Computed values

Within r2SCAN+SOC, HfTiGe [P-62m] (remark: doubtful: it includes the strain energy of another functional's geometry) is found to have an E_f of -0.76 eV atom⁻¹.
A neutral vacant In site (VIn) (next to 4 P) in In2Ga4P5Sb [Cm] (36-atom host supercell) was studied in DFT (PBEsol) (remark: doubtful), where its total magnetic moment per cell equals 0.437 μ_B and its largest local spin magnetic moment μ_spin equals 0.058 μ_B.
A (110) slab of MgTaPt2 [P4/mmm] (6.1 Å thick layer) was studied in rev-vdW-DF2, where its work function φ equals 4.64 eV.
Within r2SCAN meta-GGA, LuCo2Ge2 [I4/mmm] is found to have an average volume per atom of 15.0 Å³ per atom.
Within HSE03, neutral Ag on the Al site (AgAl) in Co2NiAgAl4 [Cmmm] (32-atom host supercell) is found to have a density of states N(E) averaged over approximately EF ± 0.4 eV of 0.308 states/eV per atom.
Within r2SCAN meta-GGA, a two-dimensional crystal of PtSeTe [P-3m1] (N = 2 layers) (remark: doubtful) is found to have a work function φ of 5.18 eV.
Within r2SCAN+rVV10, a substitutional Fe impurity at the Mn site (Fe_Mn) in V2MoMn [P4/mmm] (site fraction 1/8) is found to have a substitution energy of 0.27 eV.
Within MACE-MPA-0 (machine-learned potential), a neutral vacant Pd site (VPd) (site 2 of 5) in Y3TaPd12 [P4/mmm] (32-atom simulation cell, with respect to the elemental phases) is found to have an E_f of 2.21 eV.
Mn substituting for Ru in RuPd7 [Fm-3m] (1 in 4) was studied in MACE-MPA-0 (machine-learned potential), where its substitution energy equals -1.67 eV.
A (110) film of AuZn2Ga (about 7 Å thick, with Ag for the outermost Au) was studied in r2SCAN meta-GGA, where its work function φ equals 4.44 eV.
A neutral Y vacancy (site 1 of 2) in Y2ScInN4 [C2/m] (32-atom cell) was studied in r2SCAN+D3(BJ), where its total magnetic moment per cell equals 2.982 μ_B and its largest local spin magnetic moment μ_spin equals 0.394 μ_B.
Ta2CoAl3 [P63/mmc] was studied in r2SCAN meta-GGA, where its average volume per atom equals 14.5 Å³ per atom.
The (110) surface of La3Ag2Zn [P4/mmm] (10.6 Å film) was studied in r2SCAN meta-GGA, where its density of states N(E) averaged over approximately EF ± 0.2 eV equals 0.985 states/eV per atom.
A (010) slab of Ta5W [Cmmm] (6.9 Å thick layer) was studied in r2SCAN meta-GGA, where its work function φ equals 4.86 eV.
Ti3Ir2CoInGaAl [Pm] was studied in DFT-LDA (remark: doubtful: it includes the strain energy of another functional's geometry), where its ΔE_mix vs. Amm2 Ti3Ir2CoGa2Al and Amm2 Ti3Ir2CoIn2Al equals -0.337 meV per atom.
A neutral vacant As site (VAs) (next to 2 Al and 2 In) in In3Ga2Al2As7 [I-4m2] (28-atom simulation cell, with respect to the elemental phases) was studied in WC (remark: doubtful: it includes the strain energy of another functional's geometry), where its E_f equals 2.73 eV.
Within DFT (PBEsol), α-Gd2S3 is found to have a lattice parameter along the a axis of 7.243 Å, a b-axis length of 3.897 Å and a c of 15.06 Å. Experiment gives it a = 7.342, b = 3.932, c = 15.284 Å (293 K, diffraction, on the paper's own axes).
A (11-20) slab of Au2InSn [R3m] (4.0 Å thick layer) was studied in HSE06 hybrid DFT (remark: doubtful), where its density of states N(E) averaged over approximately EF ± 0.2 eV equals 0.381 states/eV per atom.
Within DFT (PBEsol), the (110) surface of HfZr2Zn3 [P4/mmm] (11.6 Å film) is found to have a surface energy γ of 1.95 J m⁻².
A neutral vacant Ga site (VGa) (5-fold site) in La2Pd4Ga3Si [C222] (30-atom simulation cell, with respect to the elemental phases) was studied in r2SCAN+rVV10, where its E_f equals 2.02 eV.
Within r2SCAN meta-GGA, a (010) slab of InScN2 [Pmc2_1] (18.3 Å thick layer) is found to have a surface energy γ of 1.44 J m⁻².
A substitutional Cd impurity at the Ti site (CdTi) in L12 TiAl3 [Pm-3m] (with 11.1% cadmium) was studied in DFT (PBEsol), where its density of states N(E) averaged over approximately EF ± 0.4 eV equals 0.508 states/eV per atom.
The (100) surface of Co8Al [I4/mmm] (11.1 Å film) was studied in r2SCAN+rVV10, where its work function φ equals 4.56 eV.
Within MN15-L, Cs4MgP2 [R-3m] (remark: doubtful: the gap is so narrow that the bands may be inverted) is found to have an electron band mass of 0.27 m_e.